Experimentally, AgNO3 (Pbca) has a volume of 12.97 Å³/atom (diffraction). At the r²SCAN+U+rVV10 level, silver nitrate (AgNO3) in No. 63 (treated as non-magnetic) shows a volume of 12.0 A^3/atom.

According to r2SCAN meta-GGA, ZnZr2 in No. 139 has a volume of 20.4 A^3/atom.

According to r2SCAN meta-GGA, Gd2MgO4 in No. 55 has a volume of 12.8 A^3/atom.

At the r²SCAN+rVV10 level, O6SiSn2 in No. 4 shows a volume of 11.8 A^3/atom.